Calculated properties

* PbTi2HfO6 (space group R32): r²SCAN total magnetic moment per atom 0.20 μ_B/atom
* FePdNi2 (space group Pmm2), +0.75% shear strain between [010] and [100]: PBEsol total magnetic moment per atom 1.15 μ_B/atom
* MnRuCo2Pb2 (space group P-3m1): PBE total magnetic moment per atom 0.93 μ_B/atom
* MnFePtNi (space group Cmmm): AM05 total magnetic moment per atom 1.67 μ_B/atom
* Cr2S3 (space group R-3), +2.4% uniaxial strain along [0001]: PBEsol+U total magnetic moment per atom 0.00 μ_B/atom
* VPtTe4 (space group P2/m), under uniaxial strain of -2.4% in the [100] direction: PBE+D3(BJ) total magnetic moment per atom 0.28 μ_B/atom
* MnNi (space group R-3m), at the lattice parameters of RuNi: PBEsol (remark: doubtful) total magnetic moment per atom 1.24 μ_B/atom
* Rb2MnTe2 (space group Ibam), at 4 GPa: PBEsol+U total magnetic moment per atom 1.00 μ_B/atom
* Ti2CrN3 (space group P-3m1): AM05 total magnetic moment per atom 0.32 μ_B/atom
* PdFe (space group R-3m): PBE total magnetic moment per atom 1.59 μ_B/atom; vs expt.: Fe0.5Pd0.5 (alloy, Fm-3m): saturation moment per atom = 1.586 μB
* RuAg (space group Cmmm), at 9 GPa: r²SCAN total magnetic moment per atom 0.60 μ_B/atom
* Pt3Fe (space group C2/m): PBE total magnetic moment per atom 0.97 μ_B/atom; vs expt.: Fe0.25Pt0.75 (alloy, Fm-3m): saturation moment per atom = 0.94 μB (4.2 K, magnetization)
* Ru5Co (space group P-6m2): LDA total magnetic moment per atom 0.15 μ_B/atom
* CuFeV2O7 (space group C2), +0.8% biaxial strain in the (010) plane: PBEsol total magnetic moment per atom 0.45 μ_B/atom
* YRe2FeO8 (space group P2/c): PBE+U total magnetic moment per atom 0.25 μ_B/atom
* distrontium rhodate (space group I4/mmm): PBEsol total magnetic moment per atom 0.14 μ_B/atom